Computed values

* RbHgAlF6 [P312]: HISS+SOC bulk modulus 33 GPa
* Sc3RhGa2 [P4/mmm]: PET-OMat-S (machine-learned potential) (remark: doubtful: it relaxed to a cell whose proportions differ from the given one's by over 8%) lowest optical phonon at the zone centre (negative if imaginary) 89.67 cm⁻¹
* TaHfWMo [P4mm]: PET-OMat-S (machine-learned potential) shear modulus (Hill average) 43.79 GPa, Young's modulus (Hill average) 121.8 GPa, elastic constant C11 265.3 GPa, elastic constant C12 148.8 GPa, elastic constant C13 147.0 GPa, elastic constant C33 255.9 GPa
* RbAgGe2 [P4/mmm]: AM05 formation energy 0.40 eV per atom
* Ga6N2P3As [P3m1]: r2SCAN (remark: without LO-TO splitting) highest zone-center phonon frequency 630 cm⁻¹
* Al2B2P3As [P3m1]: BEEF-vdW volume 16.7 Å³ per atom
* AuAgTe4 [P2/c]: PET-OMAD-S (machine-learned potential) volume 26.4 Å³ per atom [experiment: volume = 27.76 Å³/atom (diffraction)]
* molybdenum phosphide [P-6m2], -1.5% biaxial strain in the (11-20) plane: HSE03 (remark: without LO-TO splitting) highest zone-center phonon frequency 435 cm⁻¹ [experiment: unstrained MoP (P-6m2): highest zone-centre phonon = 409 cm⁻¹ (single crystal, Raman at room temperature)]
* HfZrSnSe6 [R3]: r2SCAN+rVV10 formation energy -1.13 eV per atom
* W2TiCuAl8 [P312]: MACE-MPA-0 (machine-learned potential) lowest optical phonon at the zone centre (negative if imaginary) 78.79 cm⁻¹
* YCo2Sn [I4/mmm], on the lattice of YRh2Sn: HSE06 lowest optical phonon at the zone centre (negative if imaginary) 118.2 cm⁻¹
* Cu4PtAl5 [P4/mmm]: HSE06 lowest optical phonon at the zone centre (negative if imaginary) 64.50 cm⁻¹
* SnSi4C [Imm2]: r2SCAN lowest optical phonon at the zone centre (negative if imaginary) 81.60 cm⁻¹
* alpha-calcium fluoride, +2% biaxial strain in the (110) plane: r2SCAN (remark: without LO-TO splitting) highest zone-center phonon frequency 324 cm⁻¹ [experiment: unstrained CaF2 (fluorite, Fm-3m): highest zone-centre phonon = 323 cm⁻¹ (single crystal, 300 K, Raman spectroscopy)]
* AgAu5Cd2 [I4/mmm], on the lattice of AgAu5In2: PET-MAD-S 1.6 (machine-learned potential) (remark: without LO-TO splitting) highest zone-center phonon frequency 145 cm⁻¹
* LiRhF4 [Cmmm], +2.4% uniaxial strain along [010]: PBEsol calculated smallest direct gap 1.384 eV
* Cs3Na3P2 [R-3m]: PBEsol (remark: without LO-TO splitting) highest zone-center phonon frequency 294 cm⁻¹
* CaMgHfZrN4 [P2/m]: r2SCAN (remark: doubtful) mean electron effective mass 0.33 electron masses
* HfAuZn2 [F-43m]: HSE06 density of states within about 0.2 eV of the Fermi level 0.316 states/eV per atom, mean Fermi velocity 7.415 10⁵ m/s
* CsRbPdH4 [Pmmm]: r2SCAN calculated smallest direct gap 2.143 eV
* LiAgIn2Se2S2 [C2]: LDA (remark: doubtful: it includes the strain energy of another functional's geometry) energy of mixing from LiAgIn2S4 and LiAgIn2Se4 in the I-4 structure 2.099 meV/atom
* CaMg2NP [P4/mmm]: HSE06 formation energy -0.87 eV per atom
* silicon disulfide [P3221]: r2SCAN+D3(BJ)-ATM calculated smallest direct gap 2.970 eV
* Sr2PtZnN [P4/mmm]: PET-OMat-S (machine-learned potential) volume 23.1 Å³ per atom